Computed values

| Formula | Symmetry | System | lab value | Theory | Remark | Calculated band gap [eV] |
|---|---|---|---|---|---|---|
| tetragonal Ca₂Cu₂ZnO₂S₂ | I4/mmm | +1.5% biaxial strain parallel to (100) | - | DFT-HSE06 | - | 2.15 |
| rhombohedral GaAl₂B₂Sb₅ | R3m | at 2 GPa | - | DFT-r2SCAN | - | 0.00 |
| Cs3MoO3F3 | R3 | - | - | HSEsol | - | 5.62 |
| high-temperature La₂WO₆ | - | - | - | rev-vdW-DF2 | - | 2.83 |
| rhombohedral SiGe₄ | R3̄m | at 1.5 GPa | Ge0.8Si0.2 (alloy, Fd-3m) at ambient pressure: band gap = 0.86 eV (single crystal) | GW (G₀W₀@HSE06) | - | 0.98 |
| triclinic Cd₂Mn₂SSe₃ | P1 | uniaxially strained by +1.2% along [001] | - | GW (G₀W₀@r2SCAN) | - | 2.23 |
| orthorhombic Zr₂Zn₃Al₃ | Pmmm | - | - | revTPSS | - | 0.00 |
| PbVS3 | Cmc21 | spins alternating (001) planes | - | DFT-HSE06 | - | 1.58 |
| infinite-layer SrCuO2 | P4/mmm | -3.6% biaxial strain in the (100) plane, other dimensions held | unstrained SrCuO2 (phase not stated): optical gap = 1.8 eV (charge-transfer gap) | MN15-L | - | 0.00 |
| tetragonal Mn₄Ni₅ | I4/mmm | - | - | WC | not the ground state | 0.00 |
| Zr3S2Se2Te2 | P-3m1 | P-3m1 order with 17% unlike pairs | - | HSE06+D3(BJ) | - | 0.00 |
| rhombohedral Be₂Zn₃S₅ | R3m | +2.4% uniaxial deformation along [0001], cell otherwise fixed | - | DFT-HSE06 | - | 3.71 |
| wurtzite-derived Zn₂PN₃ | - | uniaxially strained by +2.4% along [100] | unstrained Zn2PN3 (Cmc21): band gap = 3.8 eV (powder, 295 K, diffuse reflectance) | DFT-r2SCAN | - | 3.11 |
| monoclinic Sr₂SnH₈ | C2/m | - | - | DFT-PBEsol | - | 2.07 |
| orthorhombic Cu₂Ge₂SSe₃ | Cmmm | - | - | HSE03 | - | 0.00 |
| cubic MoCl₃ | Pm3̄m | - | - | MS-PBEl | - | 0.00 |